Computed values

Compound, Space group, System, Theory, Remark, Result, experiment
vacancy-ordered double perovskite cesium hexabromostannate(IV), -, -, PBEsol, -, shear modulus (VRH average) 6.14 GPa; aggregate Young's modulus Y (VRH) 15.55 GPa; elastic modulus C11 16.88 GPa; elastic modulus C12 8.14 GPa; elastic modulus C44 7.72 GPa, -
Lu6Cr6Mn17, "Fm-3m, No. 225", -, PBE, -, a-axis length 11.90 Å, -
TaNb5C5, Cm, -, SCAN, doubtful: it includes the strain energy of another functional's geometry, E_f -0.71 eV/atom, -
Zr6AlSb, "C2/m, No. 12", +1% biaxial strain in the (001) plane, PBEsol, -, a-axis length 10.31 Å; lattice constant b 4.272 Å; c-axis lattice parameter 8.513 Å; crystal density 6.798 g/cc; nearest-neighbor distance averaged over all atoms 2.998 Å; shortest Sb–X distance (X in the first shell) 3.083 Å, -
Ce2YScO6, "P3m1, No. 156", -, r2SCAN, doubtful: it includes the strain energy of another functional's geometry, E_f -3.69 eV/atom, -
HfZrGe2O8, Pm, -, MACE-MPA-0 (machine-learned potential), -, K_0 195 GPa, -
Cu2CoGa, "Fm-3m, No. 225", -, PBE, -, density of states within about 0.2 eV of the Fermi energy 0.750 states/eV per atom; average Fermi velocity 3.827 10⁵ m/s; spin polarization ratio near the Fermi energy -36.31 %; largest on-site spin moment 0.658 μB, -
Ti, Fm-3m, -, r2SCAN, -, volume 17.4 Å3/atom, Ti (P63/mmc): volume 17.66 Å³/atom (diffraction)
3R-silver indium oxide, -, -, LAK, -, calculated bandgap 1.00 eV, optical gap 1.9 eV (optical onset)
CsCdClI2, "Pmmm, No. 47", "+1% biaxial strain in the (010) plane, other dimensions held", r2SCAN+D3(BJ), -, calculated bandgap 2.19 eV, -
VW, Pm-3m, -, PBEsol, doubtful, energy relative to the ordered Cmmm structure -7.189 meV/atom, -
BiSbSeTe2, -, 2D sheet, WC, doubtful, E_vac − E_VBM 5.30 eV, -
Au7In3Sn2Bi3, P3m1, -, PBE, -, a-axis length 4.625 Å; c-axis lattice parameter 20.46 Å; crystal density 11.33 g/cc; nearest-neighbor distance averaged over all atoms 2.898 Å, -
BaCaLuAsO6, "P42/mmc, No. 131", -1% biaxial strain in the (001) plane, PBE, -, volume 12.9 Å3/atom, -
Ba2Sc4ZrTiO12, "Pm, No. 6", -, BLYP, -, calculated lowest direct band-gap energy E_dir 2.591 eV, -
chalcopyrite copper aluminum selenide, "I-42d, No. 122", -, PET-MAD-S 1.6 (machine-learned potential), -, volume 21.6 Å3/atom, volume 21.54 Å³/atom (diffraction)
Mo2SeTe3, "P-6m2, No. 187", -0.5% biaxial strain in the (0001) plane, rev-vdW-DF2, -, a-axis length 3.458 Å; c-axis lattice parameter 27.67 Å; crystal density 7.576 g/cc; nearest-neighbor distance averaged over all atoms 2.669 Å; shortest Mo–X distance (X in the first shell) 2.566 Å; longest Mo–X distance (X = first-shell neighbor) 2.726 Å, -
Ge2SSe, Pmn21, "-1.5% biaxial strain in the (010) plane, other dimensions held", GLLB-SC, -, conduction-band effective mass 0.30 m₀, -
Ti2GeSi3, C222, +1.5% uniaxial strain along [001], r2SCAN, "doubtful: the average over energy may be far from the value at the Fermi level itself, and can even change the other way", density of states within about 0.4 eV of the Fermi energy 0.348 states/eV per atom, -
Cr3AlB4, Pmmm, -, PBE, -, E_f -0.44 eV/atom, -
FePO3, "R3m, No. 160", -, PBEsol, -, hole effective mass (harmonic mean over directions) 2.563 m₀; largest on-site spin moment 3.746 μB, -
W2Mn3Si, P63/mmc, -2.4% uniaxial strain along [0001], MACE-MPA-0 (machine-learned potential), -, volume 12.3 Å3/atom, -
Ga4PAs3, Pmm2, on the lattice of Al4PAs3, PBE, -, nearest-neighbor distance averaged over all atoms 2.435 Å; mean bond length between the Ga site and its 4 nearest neighbours 2.458 Å, -
iron diiodide (FeI2), -, 2D sheet, HSE06, -, largest on-site spin moment 3.580 μB, -